{"formula": "SnSi3", "sg": "P1", "xc": "PBEsol", "mean atomic volume [Å³/atom]": 20.6}
{"formula": "TaPd", "sg": "P4/nmm", "xc": "PBEsol", "mean atomic volume [Å³/atom]": 16.1}
{"formula": "RuRh4", "sg": "C2/m", "xc": "TM", "mean atomic volume [Å³/atom]": 13.7}
{"formula": "La3Pt4Zn2Cd2", "sg": "Imm2", "xc": "PET-OMAD-S (machine-learned potential)", "mean atomic volume [Å³/atom]": 21.3}
{"formula": "FeZn2Al3Ga3", "sg": "P-62m", "xc": "r²SCAN", "mean atomic volume [Å³/atom]": 14.9}
{"formula": "Cu3AgSn2S4Se2", "sg": "P1", "xc": "r²SCAN", "mean atomic volume [Å³/atom]": 22.1}
{"formula": "MgGaAlSe2TeS", "sg": "P1", "xc": "PET-MAD-S 1.6 (machine-learned potential)", "mean atomic volume [Å³/atom]": 26.4}
{"formula": "YNi4Sb2", "sg": "P42/mnm", "xc": "r²SCAN", "mean atomic volume [Å³/atom]": 16.1}
{"formula": "Cs2CaCd2S4", "sg": "C2/m", "xc": "r²SCAN+D3(BJ)", "mean atomic volume [Å³/atom]": 28.6}
{"formula": "Li2Ta3N5", "sg": "C2/m", "xc": "r²SCAN", "mean atomic volume [Å³/atom]": 9.9}
{"formula": "Ir7Cd", "sg": "Immm", "xc": "PBEsol", "mean atomic volume [Å³/atom]": 14.5}
{"formula": "MgCd5Y8Ag2", "sg": "I4/mmm", "xc": "PET-MAD-S 1.6 (machine-learned potential)", "mean atomic volume [Å³/atom]": 25.6}
{"formula": "PbGe4S2Te3", "sg": "Cm", "xc": "PET-OMAD-S (machine-learned potential)", "mean atomic volume [Å³/atom]": 24.8}
{"formula": "Cd2Ge2PBiAs2", "sg": "C2", "xc": "PET-OMat-S (machine-learned potential)", "mean atomic volume [Å³/atom]": 27.7}
{"formula": "RuRh2CoAl4", "sg": "C2/m", "xc": "PET-OMat-S (machine-learned potential)", "mean atomic volume [Å³/atom]": 13.0}
{"formula": "V9Cu", "sg": "Cmmm", "xc": "r²SCAN+rVV10", "mean atomic volume [Å³/atom]": 13.0}
{"formula": "Cs2KRhCl6", "sg": "Fm-3m", "xc": "MACE-MPA-0 (machine-learned potential)", "mean atomic volume [Å³/atom]": 31.8}
{"formula": "RhSb3Se6S2", "sg": "C2/m", "xc": "r²SCAN+D3(BJ)", "mean atomic volume [Å³/atom]": 24.2}
{"formula": "SrLaPt2As2", "sg": "P-3m1", "xc": "r²SCAN", "mean atomic volume [Å³/atom]": 23.1}
{"formula": "Bi2Te3", "sg": "Pnma", "xc": "r²SCAN+D3(BJ)", "mean atomic volume [Å³/atom]": 35.1, "expt.": "Bi2Te3 (R-3m): volume = 33.87 Å³/atom (diffraction)"}
{"formula": "WMo2S3Te3", "sg": "Cm", "xc": "r²SCAN+D3(BJ)", "mean atomic volume [Å³/atom]": 21.3}
{"formula": "zinc gallium selenide", "sg": "Fd-3m", "xc": "MACE-MPA-0+D3(BJ) (machine-learned potential)", "mean atomic volume [Å³/atom]": 21.6}
{"formula": "B2 YZn", "sg": "Pm-3m", "xc": "r²SCAN", "mean atomic volume [Å³/atom]": 22.6, "expt.": "volume = 22.56 Å³/atom (diffraction)"}
{"formula": "Sc6GeS5", "sg": "C2/m", "xc": "r²SCAN", "mean atomic volume [Å³/atom]": 18.3}